Computed values

Compound & Space group & System & Method & Result & observed \\
\hline
tetragonal NbLaBa2O6 & I4/m, No. 87 & -0.8% uniaxial strain parallel to [100] & r2SCAN & volume 16 Å³ per atom & unstrained NbLaBa2O6 (C2/m): volume 16.10 Å³/atom (diffraction) \\
VTiCN & R3m & - & vdW-DF2 & density of states within about 0.2 eV of the Fermi level 0.494 states/eV per atom; mean Fermi velocity 3.689 10⁵ m/s & - \\
tetragonal OsNaCsO4 & I-4, No. 82 & (100)-plane biaxial strain: -1.5%, cell clamped out of plane & r2SCAN & mean distance to the nearest neighbour 2.046 Å; shortest distance from Na to its first shell of neighbours 2.303 Å; longest distance from Na to its first shell of neighbours 2.316 Å & - \\
tetragonal GaNb2Sb3 & P-4m2, No. 115 & - & PBEsol & bulk modulus 127 GPa & - \\
Y6O & P-31m & - & PBEsol & elastic constant C33 99.84 GPa; elastic constant C44 29.76 GPa; Poisson's ratio (Hill average) 0.257; longitudinal speed of sound in a polycrystal 4.395 km/s; transverse speed of sound in a polycrystal 2.513 km/s; elastic Debye temperature 279.2 K & - \\
tetragonal Ni2SrP2 & I4/mmm, No. 139 & - & PBEsol & volume 16 Å³ per atom & - \\
tetragonal AgAuCa2 & P4/mmm, No. 123 & - & optPBE-vdW & density of states within about 0.2 eV of the Fermi level 0.731 states/eV per atom; mean Fermi velocity 5.954 10⁵ m/s & - \\
monoclinic AlInBeSe2S2 & C2, No. 5 & - & r2SCAN & highest zone-centre vibration of the computed cell 520.1 cm⁻¹; energy of mixing from BeInAlSe4 and BeInAlS4 in the I-4 structure 4.829 meV/atom & - \\